Calculated properties

orthorhombic Mg6CdZnSe8 (space group Cmmm), (100) in-plane biaxial strain of +0.5%
functional: LDA
remark: doubtful: the gap is so narrow that the bands may be crossed or inverted
computed band gap: 0.14 eV

Ba2FeTaO6 (space group P4/mmm)
functional: PET-OMat-S (machine-learned potential)
G_Hill: 91.61 GPa
E_VRH: 226.3 GPa
elastic stiffness c11: 291.1 GPa
elastic stiffness c12: 91.14 GPa
elastic stiffness c13: 86.91 GPa
elastic stiffness c33: 194.1 GPa

rhombohedral Sc2Y2AlN5 (space group R3m)
functional: MACE-MPA-0 (machine-learned potential)
bulk modulus B: 185 GPa

hexagonal InSn (space group P63/mmc), (11-20) in-plane biaxial strain of -1%
functional: PBEsol
remark: doubtful
average DOS within approximately ±0.2 eV of the Fermi level: 0.556 states/eV per atom
⟨vF⟩: 10.64 10⁵ m/s
E_strain: 0.769 meV/atom

triclinic Li3Te4TaO12 (space group P1)
functional: PBE
formation energy: -1.60 eV/atom

orthorhombic MnFe2Ni9 (space group Cmmm), (001) in-plane biaxial strain of +0.8%
functional: PBEsol
magnetic moment: 1.21 μ_B/atom

GaSbP6 (space group R3m), -2% biaxial strain in the (0001) plane
functional: LDA
computed band gap: 0.00 eV

tetragonal Sr2SnRuO6 (space group I4/m)
functional: PBEsol
average DOS within approximately ±0.2 eV of the Fermi level: 0.497 states/eV per atom
spin polarisation near the Fermi level: -99.53 %
largest on-site spin moment: 1.373 μB

WTi3Se2Te6 (space group P3m1)
functional: rev-vdW-DF2
ρ_calc: 6.801 g/cc
average nearest-neighbour interatomic distance: 2.700 Å
cell length a: 3.611 Å
lattice parameter c: 27.04 Å
Ti-site bond length averaged over the 6 nearest neighbours: 2.713 Å

ScN (space group F-43m), on the lattice of GaN
functional: PBE
remark: without LO-TO splitting
highest Γ-point phonon frequency: 662 1/cm
expt.: ScN (Fm-3m): highest zone-centre phonon 340.7 cm⁻¹ (film, spectroscopic ellipsometry)

cubic Li2AgIn (space group F-43m)
functional: PBE
cell length a: 6.572 Å
ρ_calc: 5.537 g/cc
average nearest-neighbour interatomic distance: 2.846 Å
expt.: a = 6.58 Å (X-ray powder diffraction)

orthorhombic Fe3Co (space group Pmm2), keeping the Ru3Co lattice
functional: PBE
average DOS within approximately ±0.2 eV of the Fermi level: 0.627 states/eV per atom
⟨vF⟩: 3.765 10⁵ m/s
spin polarisation near the Fermi level: -38.32 %
largest on-site spin moment: 2.752 μB

1T-SnSe2 (space group P-3m1)
functional: PBE+D3(BJ)
remark: without LO-TO splitting
highest Γ-point phonon frequency: 241 1/cm

tetragonal BiOCl (space group P4/nmm), +3% uniaxial strain along [110]
functional: MACE-MPA-0+D3(BJ) (machine-learned potential)
min. optical phonon freq. at Γ (imag. as negative): 63.39 1/cm

monoclinic MnFe2 (space group C2/m), uniaxial strain ∥ [100]: -2.25%
functional: vdW-DF-cx
remark: doubtful
average DOS within approximately ±0.4 eV of the Fermi level: 1.260 states/eV per atom
largest on-site spin moment: 1.285 μB

rhombohedral SrAg4PSb (space group R3m), (0001) biaxial strain, ε∥ = -3%, ε⊥ = 0
functional: PBE
average DOS within approximately ±0.2 eV of the Fermi level: 0.180 states/eV per atom

cubic Na2O (space group Pn-3m), pressurized to 2 GPa
functional: LDA
remark: without LO-TO splitting
highest Γ-point phonon frequency: 509 1/cm

tetragonal CuSe (space group P42/mmc)
functional: AM05+U
average DOS within approximately ±0.2 eV of the Fermi level: 0.336 states/eV per atom
⟨vF⟩: 8.327 10⁵ m/s

tetragonal ordered Sn0.5Si0.5O2 (space group I-4)
functional: PBEsol
volume: 17.8 Å³ per atom

monoclinic ordered Hf0.5Zr0.5O2 (space group P21), (001) in-plane biaxial strain of +2.4%
functional: PBEsol
remark: doubtful
E_strain: 16.68 meV/atom

monoclinic ZrWSi4 (space group P2)
functional: MACE-MPA-0 (machine-learned potential)
G_Hill: 117.1 GPa
E_VRH: 293.2 GPa
polycrystalline Poisson's ratio ν (Hill average): 0.252
polycrystalline P-wave velocity: 6.992 km s⁻¹
shear sound speed (polycrystalline): 4.027 km s⁻¹
elastic Debye temperature θD: 541.7 K

rhombohedral Hf4TiCN4 (space group R3m)
functional: SevenNet-0 (machine-learned potential)
formation energy: -1.64 eV/atom

hexagonal Pt2Si (space group P63/mmc), pressurized to 16 GPa
functional: PBEsol
computed band gap: 0.00 eV

ScBiO3 (space group P63/mmc)
functional: PBE
volume: 15.6 Å³ per atom
expt.: ScBiO3 (C2): volume 13.73 Å³/atom (diffraction)